First-principles data

compound, space group, case, theory, formation energy [eV/atom], measured
LaTe₃, Cmcm, -, r2SCAN, -1.24, -
ThMn₂Co₃, P6/mmm, -, OFR2, -0.12, -
Pm₄HgS₂, Cmcm, -, r2SCAN+rVV10, -1.54, -
TlAgSe, Pnma, -, r2SCAN+rVV10, -0.30, "formation enthalpy = -74.3 kJ/mol, or -0.2567 eV/atom (298 K, EMF)"
Ca₄Rh₃C₅, C2/m, -, r2SCAN, -0.29, -
Sc₅Zr₅Ga₆, Amm2, -, r2SCAN, -0.58, -
HoGeSi, Cmcm, -, r2SCAN, -0.60, -
ScRh₆P₄, P-6, -, r2SCAN, -0.95, -
LaNi₄In₆, I-42m, -, r2SCAN, -0.35, -
Mg₂In₃CrS₈, R-3m, -, r2SCAN, -1.08, -
Ca₄As₂O₉, P-3c1, -, r2SCAN, -2.42, -
YHg, Pm-3m, -, r2SCAN, -0.59, -
NaSrZrSbO₆, F-43m, -, r2SCAN, -2.69, -
Zr₉Co₇In₁₄, Fm-3m, -, r2SCAN, -0.34, -
ordered Mg₀.₈₇₅Cd₀.₀₆₂₅Zn₀.₀₆₂₅O, P4/mmm, -, r2SCANh, -2.76, -
wurtzite MgSe, P6₃mc, -, r2SCAN+rVV10, -1.45, "MgSe (rocksalt, Fm-3m): formation enthalpy = -272.3 kJ/mol, or -1.411 eV/atom (298 K)"
Gd₂SnI₂, R-3m, -, r2SCAN+rVV10, -1.28, -
Hf2ZrN4, Pnma, -, r2SCAN, -1.80, -
Bi₄Te₂Se, R-3m, -, LDA, -0.20, -
CdBeSe₂, I-42d, -, r2SCAN+rVV10, -0.81, -
Sc₂MgTi₄Ir₅, Immm, non-spin-polarized, r2SCAN, -0.80, -
CaCoGe₂O₆, C2/c, -, r2SCAN+U, -2.16, -
NiAuSn2, P-3m1, -, r2SCAN+rVV10, -0.21, -
Sr₂CdP₂, Cmc2₁, -, r2SCAN+rVV10, -1.10, -
Mg3BiSb, P3m1, -, HSE06, -0.40, -
Nb₂Se, C2/m, -, PBEsol, -0.58, -
SmSF, P4/nmm, -, r2SCAN+rVV10, -3.43, -
MnFeB₃, Cmcm, -, r2SCAN, -0.29, -
SrSnGeO₅, C2/c, -, r2SCAN, -2.30, -
Rb₃Ag₃Bi₂, R-3m, -, r2SCAN+rVV10, -0.30, -
PbGeS₂, Pmc2₁, -, r2SCAN+rVV10, -0.48, -
α-Bi₂O₂(SeO₃), -, -, r2SCAN+D4, -1.25, "formation enthalpy = -902.5 kJ/mol (298.15 K, determinations scatter widely, none recommended, solution calorimetry)"